Computed values

We ran PBEsol on a neutral native P interstitial (Pᵢ) in niobium phosphide (No. 187) (Nb-rich limit, 36-atom supercell) and found that its ΔEf is 4.7 eV.
We ran PBE on the Li₂ZnSi₃ (112̄0) surface (No. 156) (8.1 Å thick film) and found that its average nearest-neighbor distance is 2.485 Å, its slab thickness between the outermost nuclei is 6.524 Å and its closest atom–atom distance is 2.335 Å.
When SbI3 (R-3) is measured, the electronic permittivity is 4.4 (along c) and the refractive index is 2.78 (at 589 nm, 298 K). We ran PBE+D3(BJ) on rhombohedral antimony triiodide and found that its orientationally averaged electronic relative permittivity εr,∞ is 7.599 and its orientationally averaged refractive index in the long-wavelength limit is 2.757.
When a neutral Zn vacancy (6-fold site) in Ti3Zn3N (Fd-3m) (28-atom cell) is calculated with AM05, the DOS near EF (about ±0.4 eV) is 0.769 states/eV per atom.